First-principles data

Task: estimate the r2SCAN+rVV10 result for CsCuTe (space group No. 198).
Answer: weighted surface energy of the Wulff shape 0.29 J m-2, flatness of the equilibrium crystal shape 1, elongation ratio of the Wulff shape 1, sphericity of the Wulff shape 0.94 and 5 nm particle formation energy -0.584 eV/atom

Task: estimate the DFT-r2SCAN result for Ag2HgSiSeS3 (space group No. 8).
Answer: ΔE_f -0.39 eV/atom

Q: What does r2SCAN+rVV10 give for Tl3TaTe4 (space group I-43m)?
A: The V/N is 35.6 Å3/atom.

Task: estimate the DFT-r2SCAN result for Ba3Tb4O9 (space group R32) (remark: 4f moments left out).
Answer: net magnetic moment μ 0.00 μB/atom

Q: What does r2SCAN+rVV10 give for Al2SbAs (space group No. 156)?
A: The theoretical smallest direct gap is 0.79 eV.

Task: estimate the DFT-r2SCAN result for wurtzite-derived Mg2PN3.
Answer: theoretical VBM–CBM gap 4.30 eV
In the lab, it shows an optical gap of 5.0 eV (at an unstated temperature, by diffuse reflectance spectroscopy).

Q: What does DFT-r2SCAN give for Ce3Zr9C8N4 (space group Pmm2)?
A: The bulk modulus B is 200 GPa.

Task: estimate the DD-RSH-CAM, as a correction to r2SCAN result for the (100) surface of Cs8Pb7SnO12 (space group P21/m).
Answer: DD-RSH-CAM ionization potential 4.23 eV and E_vac − E_CBM (DD-RSH-CAM) -0.01 eV

Q: What does r2SCAN+rVV10 give for double perovskite cesium sodium indium chloride?
A: The bulk modulus B is 26 GPa.

Q: What does DFT-HSE06 give for RhBO3 (space group No. 190)?
A: The theoretical smallest direct gap is 3.06 eV.

Q: What does DFT-r2SCAN give for the (102) surface of ScVCo2Bi2 (space group I-42d) (no spin)?
A: The surface formation energy is 1.42 J m-2.

Q: What does DFT-HSE06 give for Na2Zn2Al7P9 (space group No. 156)?
A: The theoretical smallest direct gap is 1.78 eV.

Q: What does r2SCAN+rVV10 give for Ga3AsS3 (space group No. 7)?
A: The density is 4.07 g/cc, the energy relative to the most stable decomposition products is 9 meV atom⁻¹ and the crystal binding energy relative to isolated atoms is 3.75 eV/atom.

Q: What does DFT-r2SCAN give for Nd11Ni4In9 (100) (space group No. 65) (no spin)?
A: The surface formation energy is 1.14 J m-2.

Q: What does DFT-r2SCAN give for La12BiMg3Al5Se27 (space group No. 1)?
A: The V/N is 26.6 Å3/atom.

Task: estimate the r2SCAN+rVV10 result for LiPaO3 (space group No. 141).
Answer: shear modulus 70 GPa and Young's modulus (Y) 183 GPa

Task: estimate the r2SCAN+rVV10 result for PtSbAs (space group No. 29).
Answer: ΔE_f -0.54 eV/atom

Q: What does DFT-r2SCAN give for Y3NbO7 (space group No. 199)?
A: The density is 5.37 g/cc, the energy relative to the most stable decomposition products is 109 meV atom⁻¹ and the crystal binding energy relative to isolated atoms is 7.06 eV/atom.

Q: What does DFT-PBEsol give for Ta3Ag (space group No. 12)?
A: The bulk modulus B is 178 GPa.

Q: What does DFT-r2SCAN give for Li2PdAl (space group No. 131)?
A: The ΔE_f is -0.52 eV/atom.

Task: estimate the DFT-r2SCAN result for Nd3Ni7B2 (0001) (space group No. 194).
Answer: r2SCAN molecular adsorption energy of CH4 -0.19 eV

Q: What does DFT-r2SCAN give for Mn7Pt24Bi (space group No. 221)?
A: The ΔE_f is -0.45 eV/atom.

Q: What does DFT-HSE06 give for PbBiVO5 (space group No. 12)?
A: The theoretical VBM–CBM gap is 3.70 eV.

Q: What does DFT-HSE06 give for Cu2MgHfO4 (space group No. 10)?
A: The theoretical VBM–CBM gap is 3.39 eV.

Q: What does DFT-r2SCAN give for InGaTa4Te4 (space group No. 55)?
A: The theoretical VBM–CBM gap is 0.00 eV.

Task: estimate the DFT-r2SCAN result for LiZnFeMo3O8 (space group No. 160).
Answer: ΔE_f -1.95 eV/atom

Q: What does PBE0 give for Ca24Mg7PtO32 (space group No. 69)?
A: The net magnetic moment μ is 0.00 μB/atom.

Q: What does BEEF-vdW, on RPBE's structures give for the (001) surface of NbMoC (space group P4/nmm) (slab: large)?
A: The BEEF-vdW hydrogen adsorption energy E_ads is -0.05 eV, the BEEF-vdW sulfur adsorption energy E_ads is -0.88 eV and the hydrogen adsorption energy minus sulfur adsorption energy with the BEEF-vdW functional is 0.83 eV.

Q: What does DFT-r2SCAN give for NaZr2O2 (01-18) (space group No. 166)?
A: The surface formation energy is 0.86 J m-2.

Q: What does r2SCAN+rVV10 give for MgNi4Th6N11 (001) (space group No. 71)?
A: The surface formation energy is 1.33 J m-2.

Q: What does r2SCAN+rVV10 give for Mg2MnN2 (space group No. 71)?
A: The max. atomic moment is 2.84 Bohr magnetons, the magnetisation μ_0M is 0.00 T and the ferromagnetic stabilization energy relative to the lowest competing magnetic order is -66 meV per magnetic atom.

Task: estimate the DFT-HSE06 result for Zn8P2SeS3Br2 (space group No. 1).
Answer: net magnetic moment μ 0.00 μB/atom